In experiments on unstrained AgAlSe2 (I-42d), the volume is 23.83 Å³/atom (diffraction). With PBEsol+D3(BJ), we obtain for AgAlSe₂ (P-4m2, No. 115) (+1.5% isotropic strain within the (001) plane) a cell volume per atom of 23.6 A^3/atom.

With MS2, we obtain for YZn₂Ge₂ (P-3m1, No. 164) a near-Fermi-level density of states (DOS, window half-width ≈ 0.2 eV) of 0.396 states/eV per atom.

With PBEsol, we obtain for CdGeN₂ (R-3m, No. 166) (remark: without LO-TO splitting) a highest Γ-point phonon frequency of 896 cm^-1.

With HSE06, we obtain for Heusler HfPd₂Sn (Fm-3m, No. 225) (-0.8% isotropic strain within the (001) plane) (remark: without LO-TO splitting) a highest Γ-point phonon frequency of 147 cm^-1.

With MACE-MPA-0 (machine-learned potential), we obtain for NaBaBiWO₆ (F-43m, No. 216) a cell volume per atom of 15.7 A^3/atom.

Calculations on LaCu3Al2 (P6/mmm) with HSE06 yield a theoretical bandgap energy of 0.00 eV.

In the lab, unstrained AlSb (cubic, F-43m) shows a hole mobility of 400 cm²/(V s). In the lab, unstrained AlSb (phase not stated) shows an electron mobility of 0.02 m²/(V s) (293 K, not accurately determined). Calculations on wurtzite AlSb (P6₃mc, No. 186) (+1.5% isotropic strain within the (0001) plane) with PBEsol on HSE06 bands with spin–orbit coupling yield an electron mobility averaged over all directions at 300 K of 1505 cm²/(V s), a directionally averaged electron mobility in the plane of the applied strain at T = 300 K of 2088 cm²/(V s), a mobility of electrons along the normal to the strained plane at T = 300 K of 338.4 cm²/(V s), a hole mobility μh at 300 K (averaged over directions) of 368.0 cm²/(V s), an in-plane averaged hole mobility μh (strained plane, T = 300 K) of 374.6 cm²/(V s) and a μh (300 K, perpendicular to the strained plane) of 355.0 cm²/(V s).

Calculations on Ti₄PtLi (P4/mmm, No. 123) with r2SCAN yield a cell parameter a of 3.057 Å, a c-axis lattice parameter of 10.75 Å, a density of 6.502 g cm⁻³, a ⟨dNN⟩ of 2.773 Å, a shortest Ti–neighbor distance in the first coordination shell of 2.718 Å and a largest Ti–ligand distance in the first coordination shell of 3.384 Å.

Calculations on Ni₄AuIn₃ (P4/mmm, No. 123) with HSE06 yield a near-Fermi-level density of states (DOS, window half-width ≈ 0.2 eV) of 0.349 states/eV per atom.

Calculations on Ru4NiRh3P4 (P-43m) with PBEsol (remark: doubtful) yield a near-Fermi-level density of states (DOS, window half-width ≈ 0.4 eV) of 0.737 states/eV per atom.

With PBEsol, we obtain for TaCu₂Al (Fm-3m, No. 225) a lowest optical phonon frequency at Γ (imaginary shown as negative) of 148.1 cm^-1, an electron-phonon coupling parameter of 0.451 and an electron mean free path (EMFP) at 300 K of 4.994 nm.

Calculations on Ga₃Al₂P₃As₂ (Imm2, No. 44) (constrained to the In₃Al₂P₃As₂ lattice) with MACE-MPA-0 (machine-learned potential) yield a lowest optical phonon frequency at Γ (imaginary shown as negative) of 64.14 cm^-1.